Calculated properties

Zn$_3$SnSe$_4$ [R3m] by HSE06 → volume 26.2 A^3/atom
MgAgZn2 [I4/mmm] by BEEF-vdW → volume 17.4 A^3/atom
ZnPd$_2$Ca$_2$ [Immm] by r2SCAN → volume 21.2 A^3/atom
InRh$_3$Mg$_2$ [Cmmm], -0.75% uniaxial strain along [100] by PBEsol → volume 15.1 A^3/atom
ZnCd$_3$Se$_3$Te [Pm], -0.8% biaxial strain in the (010) plane by Stillinger-Weber (force field) → volume 27.6 A^3/atom
LiCa4B3N6 [Im-3m] by SevenNet-0 (machine-learned potential) → volume 13.2 A^3/atom [expt.: volume = 12.86 Å³/atom (diffraction)]
CuAgMo$_3$Ti$_3$ [R3] by N12 → volume 15.3 A^3/atom
CaO$_2$ (calcium peroxide) [Immm] by r²SCAN+D3(BJ)+SOC → volume 12.5 A^3/atom
NbBiBa$_2$O$_6$ [C2/m], +1.6% uniaxial strain along [001] by r2SCAN → volume 15.9 A^3/atom
BeZnSi$_2$Bi$_4$ [I$\bar{4}$] by SCAN0 → volume 27.9 A^3/atom
LaRbKAsSe$_4$ [P2/m] by PBEsol → volume 29.7 A^3/atom
SnPb$_2$SSe$_2$ [P$\bar{3}$m1], +2% biaxial strain in the (10-10) plane by r2SCAN → volume 28.4 A^3/atom